crystal	symmetry	functional	remark	result	measured
Na2HfS3	Cmcm	HSE06	-	volume 24 A^3/atom	-
Mn6PbSn	P-6m2	r²SCAN	-	formation enthalpy 0.1 eV per atom	-
LaFeC2	Cc	r²SCAN	-	calculated density 6.50 g/cc; energy relative to competing phases 41 meV per atom; E$_{coh}$ per atom 6.16 eV per atom; DOS(E$_F$) 0.05 per eV per atom	-
CaCu3Ge4O12	Im-3	r2SCAN+U	-	site magnetic moment (max.) 0.71 μB; magnetization 0.19 T; energy change from FM to the most stable non-FM ordering 1 meV per magnetic atom	ordered moment 1.1 μB (polycrystal, for Cu, 5 K, SQUID saturation magnetization per Cu)
Ni9Sn	P4/mmm	r²SCAN	the magnetic order is undecided	site magnetic moment (max.) 0.87 μB; magnetization 0.50 T; magnitude of the spin polarisation of the Fermi-level density of states 62 %; energy change from FM to the most stable non-FM ordering 0.0 meV per magnetic atom	-
ordered Hf$_{0.5}$Zr$_{1.5}$Re$_3$Zn	P3m1	r²SCAN	-	volume 17 A^3/atom	-
Fe$_6$SeO$_{12}$	R$\bar{3}$	r²SCAN	-	volume 10 A^3/atom	-
BPF$_6$	Pmmn	r2SCAN+rVV10	-	calculated density 2.35 g/cc; energy relative to competing phases 100 meV per atom; E$_{coh}$ per atom 4.58 eV per atom	-
Zn$_3$RuSe$_8$	R$\bar{3}$	r²SCAN	-	calculated bandgap 0.3 eV	-
Co$_2$RhZn$_2$	I4/mmm	optB86b-vdW	-	site magnetic moment (max.) 1.64 μB; magnetization 0.60 T; magnitude of the spin polarisation of the Fermi-level density of states 50 %; energy change from FM to the most stable non-FM ordering 21 meV per magnetic atom	-
CuCoIn$_2$Se$_5$	P1	r2SCAN+rVV10	the magnetic order is undecided	site magnetic moment (max.) 1.02 μB; magnetization 0.02 T; magnitude of the spin polarisation of the Fermi-level density of states 31 %; energy change from FM to the most stable non-FM ordering 1 meV per magnetic atom	-
CsK$_2$As	Fm$\bar{3}$m	a learned potential, at 300 K with vibrations, on a structure that the potential relaxed and DFT didn't	-	vibrationally corrected equilibrium volume at 300 K (machine learning interatomic potential) 35.84 A^3/atom	-
YSc3O6	P21/m	diffusion Monte Carlo on cohesion (with LDA's fixed nodes, against r2SCAN)	-	DMC correction to E$_{coh}$ -0.03 eV per atom	-
BaPt$_2$O$_5$	C2/c	r²SCAN	-	calculated smallest direct gap 1.73 eV	-
Bi$_4$Se$_5$	P$\bar{3}$m1	r²SCAN	-	formation enthalpy -0.4 eV per atom	-
Ti$_2$CrAl$_5$	P4/mmm	PBEsol	-	formation enthalpy -0.3 eV per atom	-